Calculated properties

DFT-PBEsol run on Sn4O5 [C2/m] finished: formation energy per atom = -1.23 eV/atom
r2SCAN+D3(BJ)-ATM run on C8H7BrS2 [P-1] finished: mh* (harmonic average over directions) = 2.131 m0
DFT-HSE06 run on GaSe2 [P1] finished: B0 = 20 GPa
Stillinger-Weber (force field) run on ordered Cd0.8Zn0.2S [I-4m2], biaxial ε∥ = -1.6%, (001) plane finished: strain energy Es = 4.814 meV per atom, ⟨σ∥⟩ (tension positive) = -2.071 GPa
rVV10 run on ordered Zr0.2Ti0.8Se2 [P-3m1], with the lattice vectors of ZrTi4S10 finished: density of states N(E) averaged over approximately EF ± 0.4 eV = 0.360 states/eV per atom, isotropic shear modulus μ (Hill approximation) = 42.37 GPa, Young's modulus (Voigt–Reuss–Hill average) = 107.9 GPa, elastic constant C11 = 147.1 GPa, elastic constant C12 = 45.42 GPa, elastic constant C13 = 48.52 GPa
mTASK run on α-cadmium indium selenide finished: calculated direct gap Eg,dir = 2.309 eV; vs experiment: smallest direct gap 1.65 eV (α, thermoreflectance)
TM run on Au3Sn [Fm-3m] finished: density of states N(E) averaged over approximately EF ± 0.2 eV = 0.257 states/eV per atom, mean Fermi velocity ⟨vF⟩ = 9.295 10⁵ m/s
RPA@r2SCAN run on Fe2NiB3 [R32] finished: formation energy per atom = 0.08 eV/atom
HSE06@PBE run on LaSeF [P63/mmc], +2% biaxial strain in the (0001) plane, other dimensions held finished: calculated direct gap Eg,dir = 2.850 eV; vs experiment: unstrained LaSeF (P63/mmc): band gap 2.81 eV (powder, diffuse reflectance)
MVS run on TaCo2Al [Fm-3m], +1% biaxial strain in the (001) plane, other dimensions held finished: calculated energy gap = 0.00 eV
rSCAN run on MgAs2O6 [P-31m] finished: cell volume per atom = 9.9 Å^3/atom
DFT-HSE06 run on GeMoSe3Te [Pm] finished: calculated energy gap = 0.00 eV
BEEF-vdW run on ordered HfGa0.5Al1.5 [R-3m] finished: elastic constant C44 = 94.71 GPa, ν (Hill average) = 0.197, isotropic aggregate VP = 5.462 km s⁻¹, transverse acoustic velocity vT in polycrystalline form = 3.357 km s⁻¹, Debye temperature derived from elastic moduli = 427.6 K
AFQMC run on LiMgBN2 [I-4m2] finished: E_coh = 4.849 eV/atom
DFT-PBEsol run on Ti4NbW3Cu4 [P-1] finished: cell volume per atom = 14.5 Å^3/atom
DFT-PBEsol run on La2AlLuO6 [Pm], -1% uniaxial strain along [001] finished: strain energy Es = 0.033 meV per atom, axial stress under uniaxial loading (tensile positive) = 0.043 GPa
DFT-r2SCAN run on ZrCu4Cd [F-43m] finished: lattice constant a = 7.000 angstrom, density = 8.867 g/cm^3, ⟨dNN⟩ = 2.615 angstrom
WC run on tin monoselenide [Pm-3m] finished: calculated energy gap = 0.00 eV; vs experiment: SnSe (orthorhombic, Pnma): band gap 0.9 eV
DFT-HSE06 run on Y6Au4AlGa [Pmmm] (remark: doubtful: it includes the strain energy of another functional's geometry) finished: total energy with respect to the I4/mmm-ordered phase = -2.666 meV per atom
DFT-r2SCAN run on Mn6FeInO2 [Fm-3m], biaxial ε∥ = -2.4%, (001) plane finished: density = 6.602 g/cm^3, ⟨dNN⟩ = 2.184 angstrom, d_min(In–first shell) = 2.829 angstrom, longest In bond length in the first coordination shell = 2.894 angstrom, lattice strain Δd/d0 of the (001) planes = 2.022 %
DFT-r2SCAN run on AgTlMnTe2 [F222], at 1.5 GPa finished: largest local magnetic moment (spin contribution) = 4.245 μ_B
DFT-PBEsol run on Sc4RhAu2Ga [R-3m] finished: density of states N(E) averaged over approximately EF ± 0.2 eV = 0.672 states/eV per atom, isotropic shear modulus μ (Hill approximation) = 39.03 GPa, Young's modulus (Voigt–Reuss–Hill average) = 105.2 GPa, elastic constant C11 = 174.0 GPa, elastic constant C12 = 95.93 GPa, elastic constant C13 = 73.38 GPa
DFT-PBEsol run on Ti2PbN [R-3m] finished: Debye temperature derived from elastic moduli = 351.9 K
DFT-r2SCAN run on Mg2Pt4B [Cmmm], -2% biaxial strain in the (001) plane finished: longest Pt bond length in the first coordination shell = 2.135 angstrom, lattice strain Δd/d0 of the (001) planes = 1.440 %
optB88-vdW run on Ba3BiAs4 [Immm], +1.5% uniaxial deformation along [001] finished: cell volume per atom = 35.1 Å^3/atom
DFT-r2SCAN run on HfNbV2N4 [P4/mmm] finished: cell volume per atom = 10.4 Å^3/atom
MACE-MPA-0 (machine-learned potential) run on Co4PtCu4 [I4/mmm] finished: B0 = 163 GPa
PET-OMat-S (machine-learned potential) run on RuPt4Zn [P4/mmm] (remark: without LO-TO splitting) finished: top zone-centre optical mode = 212 1/cm
DFT (LDA) run on TiRh [P4/mmm], +1.5% uniaxial deformation along [001] finished: cell volume per atom = 14.1 Å^3/atom; vs experiment: unstrained TiRh (P4/mmm): volume 14.95 Å³/atom (diffraction)
PET-OMat-S (machine-learned potential) run on IrAg2CuAl4 [P3m1], biaxial ε∥ = +1.5%, (0001) plane finished: cell volume per atom = 16.3 Å^3/atom
DFT-r2SCAN run on W3CrB4 [Imm2], -0.75% uniaxial deformation along [100] finished: lattice constant a = 3.054 angstrom, lattice constant b = 3.096 angstrom, lattice constant c = 16.67 angstrom, density = 13.63 g/cm^3, ⟨dNN⟩ = 2.060 angstrom, d_min(W–first shell) = 2.277 angstrom
DFT-r2SCAN run on Cd4HfGeO8 [C2/m], on the lattice of Zn4HfGeO8 finished: ⟨dNN⟩ = 1.936 angstrom, mean first-shell distance at the Cd site = 2.108 angstrom